At the DFT-PBEsol level, vacancy-ordered double perovskite cesium hexachlorostannate [#225] (under uniaxial strain of +0.8% in the [001] direction) shows an energy relative to the unstrained cell of 0.038 meV/atom and a uniaxial stress, positive in tension of 0.098 GPa.

According to DFT-r2SCAN, Ca3RuMnO7 [I4mm] has a net moment of 0.39 μB per atom.

According to PET-MAD-S 1.6 (machine-learned potential), AlZn [#166] (with the lattice vectors of CdAl) (remark: doubtful: it relaxed to a cell whose proportions differ from the given one's by over 8%; without LO-TO splitting) has a top optical phonon of 148 cm⁻¹.

According to DFT-PBE, W2Ti [#65] has a lattice constant a of 3.173 Å, a lattice constant b of 13.47 Å, a lattice constant c of 4.522 Å, a density of 14.28 g/cm³, a mean distance to the nearest neighbour of 2.708 Å and a shortest distance from Ti to its first shell of neighbours of 2.702 Å.

According to DFT-PBE, TiCuLi2NaSe4 [#111] (-2% isotropic strain within the (001) plane) has an energy relative to the unstrained cell of 3.319 meV/atom and a mean in-plane stress, positive in tension of -1.030 GPa.

At the DFT-PBEsol level, La2Sn2O7 [Fd-3m] (on the lattice of La2Pt2O7) shows a hole mass (harmonic mean over directions) of 1.039 m_e.

At the PET-OMAD-S (machine-learned potential) level, Zn3PAs [#67] (at p = 4 GPa) shows a volume of 17.9 Å³ per atom.

At the DFT-PBEsol level, AuBSe2 [#156] (-4.5% isotropic strain within the (0001) plane) shows a density of states within about 0.2 eV of the Fermi level of 0.207 states/eV per atom.

According to PET-OMat-S (machine-learned potential), C5SiN8 [#166] has a lowest optical phonon at the zone centre (negative if imaginary) of -701.5 cm⁻¹.

According to DFT-PBE, TiCrCN [P4/mmm] (remark: not the ground state) has a longitudinal speed of sound in a polycrystal of 9.243 km/s, a transverse speed of sound in a polycrystal of 5.589 km/s and an elastic Debye temperature of 870.2 K.

At the PET-OMAD-S (machine-learned potential) level, ZnMgSe2 [#123] shows a volume of 19.3 Å³ per atom.

When unstrained LaAlO3 (R-3c) is measured, the band gap is 5.6 eV (single crystal, optical measurement). According to MS2, cubic lanthanum aluminate (under uniaxial strain of -3% in the [001] direction) has a calculated smallest direct gap of 3.509 eV.

At the DFT-PBE level, Co8W3Ti [#115] (remark: doubtful: the run may have ended in a false, metastable or unconverged electronic or spin state) shows a density of states within about 0.4 eV of the Fermi level of 1.553 states/eV per atom and a largest spin moment on one atom of 0.000 μB.

According to DFT (LDA), NbTi3C4 [R-3m] (+2% biaxial strain in the (0001) plane) has a lattice constant a of 3.114 Å, a lattice constant c of 29.42 Å, a density of 5.740 g/cm³, a mean distance to the nearest neighbour of 2.169 Å, a shortest distance from Ti to its first shell of neighbours of 2.155 Å and a longest distance from Ti to its first shell of neighbours of 2.180 Å.

At the SevenNet-l3i5 (machine-learned potential) level, CoZrP [#189] shows a volume of 14.3 Å³ per atom.

According to MACE-MPA-0 (machine-learned potential), GaB3As4 [#156] has an energy of formation of 0.07 eV per atom.

According to DFT-r2SCAN, a 2D sheet of MoWTaS6 (biaxial strain ε_∥ = +1.2%) has a mean distance to the nearest neighbour of 2.423 Å, a height between the outermost atoms of 3.083 Å, a shortest distance from Ta to its first shell of neighbours of 2.450 Å and a longest distance from Ta to its first shell of neighbours of 2.489 Å.

According to DFT-PBE, TlCr2 [#139] has a density of states within about 0.2 eV of the Fermi level of 0.919 states/eV per atom and a mean Fermi velocity of 2.988 10⁵ m/s.

In the lab, Zn2Mg (P63/mmc) shows a volume of 16.23 Å³/atom (diffraction). According to DFT-PBEsol, C15 Zn2Mg [#227] (initial structure: Fd-3m) has a volume of 15.9 Å³ per atom.

According to DFT (LDA), Sn5S2Se3 [#166] has a volume of 25.2 Å³ per atom.

Measurements on HfSe2 (1T octahedral layered, P-3m1) find a band gap of 1.13 eV. According to DFT-r2SCAN, HfSe2 [P42/nmc] has a calculated band gap of 0.50 eV.

According to DFT-PBE, a 2D sheet of WNbS2Se2 (biaxial strain ε_∥ = +1.6%) has a density of states within about 0.2 eV of the Fermi level of 0.486 states/eV per atom, an energy relative to the unstrained cell of 6.788 meV/atom and a mean in-plane stress, positive in tension of 2.152 N/m.

At the DFT-PBE level, Ag2BaSe2 [#139] shows a volume of 25.5 Å³ per atom.

At the PBE+U level, FeRhBaO4 [#59] shows a lattice constant a of 6.205 Å, a lattice constant b of 12.30 Å and a lattice constant c of 5.317 Å.